Formula & Space group & System & Functional & Volume per atom [Å³ per atom] & experiment \\
\hline
δ-MoN & #186 & under biaxial strain of +1% in the (0001) plane & PET-OMat-S (machine-learned potential) & 10 & unstrained MoN (P63mc): volume 10.01 Å³/atom (diffraction) \\
MgZn2O3 & #119 & - & PET-MAD-S 1.6 (machine-learned potential) & 12 & - \\
BeZnSeTe & #156 & under biaxial strain of -0.75% in the (0001) plane & optB88-vdW & 23 & - \\
Y2Ga2AlInN6 & #1 & - & DFT-LDA & 13 & - \\
zinc-blende FeN & F-43m & at 12 GPa & MACE-MPA-0 (machine-learned potential) & 9 & FeN (F-43m) at ambient pressure: volume 9.99 Å³/atom (diffraction) \\
CrFeCuGa & #99 & pressure: 4 GPa & DFT (PBE) & 13 & - \\
CdSnPSb & R3m & - & DFT (PBEsol) & 30 & - \\
In3NAsSb & #156 & - & SevenNet-l3i5 (machine-learned potential) & 26 & - \\
In6AlSb2As5 & #8 & - & r2SCAN meta-GGA & 29 & - \\
Mg3ZnO4 & #65 & -1.6% axial strain in the [010] direction & DFT (PBEsol) & 9 & - \\
Ge2Si & #6 & - & r2SCAN meta-GGA & 22 & - \\
Cu2InAlO4 & #164 & +1.2% axial strain in the [1-100] direction & DFT (PBE) & 12 & - \\
Cd2SSe & #8 & ordered, space group Cm, 50% unlike pairs & DFT (PBE) & 28 & - \\
Mg3HgSTe3 & #25 & - & PET-OMat-S (machine-learned potential) & 32 & - \\
rock salt ZnO & #225 & - & optB88-vdW & 10 & ZnO (P63mc): volume 11.90 Å³/atom (298 K, diffraction) \\
Ge8Se3Te5 & Cm & +1.5% biaxial strain in the (001) plane & PET-OMAD-S (machine-learned potential) & 25 & - \\
FeCoB & #8 & - & PET-OMat-S (machine-learned potential) & 9 & - \\
Zn3SnTe4 & #123 & - & PET-OMAD-S (machine-learned potential) & 25 & - \\
CaMn2Si4O12 & #5 & - & DFT (PBEsol) & 11 & - \\
Al5P4As & #44 & - & GFN1-xTB (tight binding) & 21 & - \\
L12 TaCo3 & - & under biaxial strain of -1.5% in the (110) plane & optB88-vdW & 12 & unstrained TaCo3 (Pm-3m): volume 12.36 Å³/atom (diffraction) \\
Co2P & #225 & - & DFT (PBEsol) & 11 & Co2P (Pnma): volume 10.92 Å³/atom (diffraction) \\
In3Mn3V2O14 & P31m & - & PBE+U & 14 & - \\
L12 MgAg3 & - & - & EAM (force field) & 18 & volume 17.34 Å³/atom (diffraction) \\